Within PBE+D4, InGa3Se4 (space group P3m1) (remark: doubtful: it includes the strain energy of another functional's geometry) is found to have an E_f of -0.51 eV per atom.
ordered AlP0.625As0.375 (space group Pm) (lattice parameters set to Ga8P5As3 values) was studied in PBE+D3(BJ) (remark: doubtful), where its effective mass of electrons equals 0.32 m_0.
Within DFT (PBEsol), cubic strontium titanate (space group Pm-3m) ((001) in-plane biaxial strain of +1.5%) is found to have a strain-induced change in total energy of 5.846 meV atom⁻¹ and a mean biaxial stress (tension positive) of 5.414 GPa.
half-Heusler niobium iron antimonide was studied in DFT (PBEsol), where its lowest optical phonon frequency at Γ (imaginary shown as negative) equals 211.4 1/cm.
Experimentally, HgTe (F-43m) has a band gap of 0 eV (a semimetal, at an unstated temperature). Within hybrid DFT (HSE06), HgTe (space group P3221) is found to have a calculated band gap of 0.74 eV.
Within DFT (PBEsol), SnP (space group P-3m1) is found to have a density of states N(E) averaged over approximately EF ± 0.2 eV of 0.226 states/eV per atom, an avg. Fermi velocity vF of 4.945 10⁵ m/s and a total energy with respect to the I4mm structure of 63.91 meV atom⁻¹.
ordered Si0.5Sn0.5 (space group P63mc) (+2% uniaxial deformation along [1-100]) was studied in DFT (PBE) (remark: without LO-TO splitting), where its highest phonon wavenumber at q = 0 (without LO–TO splitting) equals 330 1/cm.
Within CHGNet 0.3.0 (machine-learned potential), SnSi2 (space group P3m1) ((0001) in-plane biaxial strain of -1.2%) (remark: doubtful: it relaxed to a cell whose proportions differ from the given one's by over 8%) is found to have a volume of 24.7 Å^3/atom.
In experiments on GeS (Pnma), the formation enthalpy is -69 kJ/mol (298 K). Within rVV10, orthorhombic GeS (space group Pnma) is found to have an E_f of -0.43 eV per atom.
titanium dioxide (TiO2) (space group P3221) (ε_biax = +1.5% in the (0001) plane, all other strains zero) was studied in GFN1-xTB (tight binding), where its strain-induced change in total energy equals 2.830 meV atom⁻¹ and its mean biaxial stress (tension positive) equals 1.742 GPa.
W2Nb (space group I4/mmm) was studied in DFT (PBE), where its volume equals 16.7 Å^3/atom.
TeMoO6 (space group Amm2) (at 6 GPa) was studied in DFT (PBEsol) (remark: doubtful), where its density of states N(E) averaged over approximately EF ± 0.2 eV equals 0.065 states/eV per atom.